When Zn<sub>2</sub>RhMn in P4/mmm, No. 123 is calculated with MACE-MPA-0 (machine-learned potential), the average volume per atom is 14.0 Å³/atom. When ZrTiSe4 in C2/m is calculated with r²SCAN+D3(BJ), the average volume per atom is 23.7 Å³/atom. Experiment gives ZrTiSe4 (P2/m) a volume of 23.13 Å³/atom (diffraction). We ran PET-MAD-S 1.6 (machine-learned potential) on Ru<sub>2</sub>SiGe in R-3m, No. 166 (superlattice with a 2 + 2 repeat) and found that its average volume per atom is 13.0 Å³/atom. When Ni<sub>6</sub>WMo in P4/mmm, No. 123 (superlattice with a 1 + 1 repeat) is calculated with OFR2, the average volume per atom is 11.7 Å³/atom. We ran DFT (LDA) on Cu<sub>3</sub>YAsP in P-3m1, No. 164 (superlattice with a 2 + 2 repeat) and found that its average volume per atom is 14.7 Å³/atom. We ran DFT-r2SCAN on Mo4C3 in R-3m and found that its average volume per atom is 11.4 Å³/atom. When A-type Lu<sub>2</sub>O<sub>3</sub> in P-3m1, No. 164 is calculated with MACE-MPA-0 (machine-learned potential), the average volume per atom is 12.7 Å³/atom. Measurements on Lu2O3 (I213) find a volume of 14.02 Å³/atom (diffraction). We ran PET-OMAD-S (machine-learned potential) on Ga<sub>2</sub>MgSe<sub>4</sub> in P-42m, No. 111 and found that its average volume per atom is 24.8 Å³/atom. When TiHfGe<sub>4</sub> in Amm2, No. 38 is calculated with PET-MAD-S 1.6 (machine-learned potential), the average volume per atom is 16.9 Å³/atom. When Au in Im-3m, No. 229 is calculated with DFT-r2SCAN, the average volume per atom is 17.6 Å³/atom. Experimentally, Au (Fm-3m) has a volume of 16.96 Å³/atom (diffraction). We ran r²SCAN+SOC on CuMoTi in P4/nmm, No. 129 and found that its average volume per atom is 14.5 Å³/atom. We ran DFT-r2SCAN on GaInP<sub>2</sub> in P3m1, No. 156 (superlattice with a 1 + 1 repeat) and found that its average volume per atom is 22.9 Å³/atom. When GeGaBiSe in P3m1, No. 156 is calculated with r²SCAN+D3(BJ), the average volume per atom is 28.1 Å³/atom. We ran DFT-PBEsol on SnCaSrBaO in Pmmm, No. 47 (superlattice with a 1 + 1 repeat) and found that its average volume per atom is 26.8 Å³/atom. We ran PET-OMat-S (machine-learned potential) on ZnSiSbAs in C2, No. 5 (superlattice with a 3 + 3 repeat) and found that its average volume per atom is 25.2 Å³/atom. When AuCuNi<sub>6</sub> in P2/m, No. 10 (superlattice with a 1 + 1 repeat) is calculated with MACE-MPA-0 (machine-learned potential), the average volume per atom is 12.0 Å³/atom. When Zn<sub>2</sub>Rb<sub>2</sub>AsP in P-3m1, No. 164 (superlattice with a 2 + 2 repeat) is calculated with DFT-r2SCAN, the average volume per atom is 27.1 Å³/atom. When Ce2Co2SiGeH2 in P4mm (1 + 1 superlattice) is calculated with DFT-r2SCAN, the average volume per atom is 14.4 Å³/atom. We ran SevenNet-l3i5 (machine-learned potential) on Nb<sub>2</sub>B<sub>3</sub> in Cmcm, No. 63 and found that its average volume per atom is 10.2 Å³/atom. When Ir<sub>6</sub>NbTa in P-6m2, No. 187 (superlattice with a 1 + 1 repeat) is calculated with DFT-PBEsol, the average volume per atom is 14.6 Å³/atom. When ZrNbFe in P4/mmm (1 + 1 superlattice) is calculated with DFT (LDA), the average volume per atom is 15.8 Å³/atom. We ran DFT-r2SCAN on PtAg3 in Pm-3m and found that its average volume per atom is 16.7 Å³/atom. When AgInAu<sub>8</sub>La<sub>2</sub> in P-4m2, No. 115 (superlattice with a 2 + 2 repeat) is calculated with DFT-HSE06, the average volume per atom is 20.9 Å³/atom. We ran DFT-r2SCAN on CaSi<sub>2</sub> in I4<sub>1</sub>/amd, No. 141 and found that its average volume per atom is 20.5 Å³/atom. In the lab, CaSi2 (P-3m1) shows a volume of 22.25 Å³/atom (diffraction).